Calculated properties

Compound & Symmetry & System & observed & Method & Remark & Result \\
\hline
Sb$_2$O$_2$ICl & P$\bar{1}$ & - & - & HSE06 & - & calculated band gap 2.96 eV \\
ZnLiSb & F$\bar{4}$3m & - & - & HSE06 & - & calculated band gap 1.14 eV \\
SnHfBa$_2$O$_6$ & Fm$\bar{3}$m & - & - & HSE06 & - & volume 14.2 Å³ per atom \\
SbAs$_3$S$_6$ & Pc & gap: HSE06, wavelength: 589, thickness: 500 & - & r2SCAN+rVV10 with independent particles and HSE06's gap, where absorption reaches 1 per μm & by direct transitions alone, 0.14 eV above the indirect gap & photon energy at which absorption reaches 1 per μm 2.70 eV \\
InS & C2/m & - & InS (Pnnm): volume = 23.29 Å³/atom (diffraction) & rev-vdW-DF2 & - & volume 23.6 Å³ per atom \\
CuBaAs & P6$_3$/mmc & - & - & linear response in PBEsol & - & electron-phonon coupling λ 0.12 \\
A15 Nb$_3$Ge & Pm$\bar{3}$n & - & volume = 17.25 Å³/atom (diffraction) & r²SCAN & - & volume 17.0 Å³ per atom \\
ReO3-type UO$_3$ & - & - & volume = 17.82 Å³/atom (diffraction) & r²SCAN & - & volume 17.7 Å³ per atom \\
RhCa$_2$ & Fm$\bar{3}$m & - & - & isotropic Eliashberg theory in PBEsol & - & superconducting temperature by isotropic Eliashberg theory 0.0 K \\
FeB-type TiSi & Pnma & - & - & r²SCAN & - & plasma energy in r2SCAN 2.46 eV; resistivity at 300 K of a square wire 8 nm wide in r2SCAN 55.3 μΩ cm; phonon-limited resistivity at 77 K by Ziman's formula in r2SCAN 1.56 μΩ cm; rise of the phonon-limited resistivity with temperature at 300 K in r2SCAN 0.421 % per K; Drude lifetime of the electrons at 300 K in r2SCAN 38.8 fs; ratio of the highest to the lowest resistivity by direction 1.05 \\
Be$_2$Ni$_3$Si$_4$ & Pnnm & - & - & r²SCAN & - & density 4.65 g/cm³; cohesive energy 4.80 eV/atom; states at Fermi level 0.307 per eV per atom \\
SrCu2As2 & I4/mmm & - & - & PBEsol, harmonic & - & lowest optical phonon at Γ (negative if imaginary) by PBEsol -46 cm⁻¹; highest phonon at Γ without the LO shift by PBEsol 197 cm⁻¹; lowest phonon among the waves that double the cell (negative if imaginary) by PBEsol -26 cm⁻¹; most imaginary phonon (negative, or 0 if there is none) by PBEsol -46 cm⁻¹; top of the phonon spectrum by PBEsol 205 cm⁻¹ \\
proton-ordered ice Ic (H$_2$O) & - & - & H2O (ice Ih, P63/mmc): static permittivity = 94 (273 K) & r²SCAN & - & static dielectric constant 2.8 \\
ICl & P2$_1$/c & - & - & r2SCAN+rVV10 with independent particles and HSE06's gap & - & electronic permittivity by independent particles 5.54; Abbe number 6.8; spread of the onset of absorption between polarisations 0.03 eV; limiting solar efficiency of a film 500 nm thick 5.7 %; absorption coefficient at 589 nm 0.00 per μm \\
MoH2 & P63mc & - & - & r²SCAN & - & density 7.83 g/cm³; energy above competing phases 65 meV/atom; cohesive energy 3.37 eV/atom; states at Fermi level 0.27 per eV per atom \\
ZrNiBa$_2$O$_6$ & Fm$\bar{3}$m & - & - & r2SCAN, of the electrons alone, at long wavelengths & - & refractive index 2.890; birefringence 0.000 \\
Tl$_5$O$_2$ & R3m & - & - & vdW-DF3-opt2 & - & magnetic moment 0.00 μB per atom \\
Be$_2$PdNi$_2$ & I4/mmm & - & - & r²SCAN & - & magnetic moment 0.00 μB per atom \\
WO$_3$ & R$\bar{3}$c & - & WO3 (P21/c): density = 7.16 g/cm³ & r²SCAN & - & density 7.37 g/cm³; energy above competing phases 35 meV/atom \\
AlBa$_4$Si$_3$ & C2/m & - & - & r²SCAN & - & formation energy -0.45 eV per atom \\
Pb$_2$TlS$_2$Cl & I4/mmm & - & - & r2SCAN+rVV10 & - & density 7.05 g/cm³; cohesive energy 3.48 eV/atom \\
HfAs & P6$_3$/mmc & - & - & PBEsol & - & magnetic moment 0.00 μB per atom \\
Ti$_3$Sr$_2$Ba$_2$GeO$_{12}$ & Pn$\bar{3}$m & - & - & r²SCAN & without LO-TO splitting & highest zone-center phonon 793 cm⁻¹ \\
4H-SnSe2 & P63mc & - & SnSe2 (P-3m1): electron mass = 0.4 m_e (single crystal, effective mass, n-type, uncertainty 0.2) & a calculation of effective masses (r2SCAN on HSE06+D3's structure, without spin-orbit coupling) & - & electron mass in the lightest direction 0.27 mₑ; electron mass in the heaviest direction 0.28 mₑ; density-of-states mass of the electrons 0.62 mₑ; electrons' distance to the next band at their edge 0.60 eV; electrons' least distance to the next band, among the states near their edge 0.54 eV; distance from the electrons' edge to the other spin's 0.00 eV \\
TiYO$_3$Cl & C2/m & - & - & PBEsol & - & magnetic moment 0.00 μB per atom \\
Ba$_3$OBr$_4$ & Amm2 & - & - & r²SCAN & - & calculated band gap 3.11 eV \\
RuPSe & P21/c & - & - & r²SCAN & - & volume 16.4 Å³ per atom \\
AlLiS$_2$ & Pna2$_1$ & - & - & r²SCAN & - & calculated least direct gap 4.89 eV \\
PdSi$_5$P$_4$ & I$\bar{4}$ & - & - & r2SCAN+rVV10 & - & magnetic moment 0.00 μB per atom \\
TlBi3O4I2 & Amm2 & - & - & r²SCAN & - & electronic permittivity by r2SCAN 6.27 \\
PdCs$_2$As$_2$ & Cmcm & - & - & r2SCAN, of the electrons alone, at long wavelengths & - & birefringence 0.657; refractive index 2.645 \\
HgLi$_2$Cl$_4$ & I$\bar{4}$2m & - & - & LDA & - & density 3.84 g/cm³ \\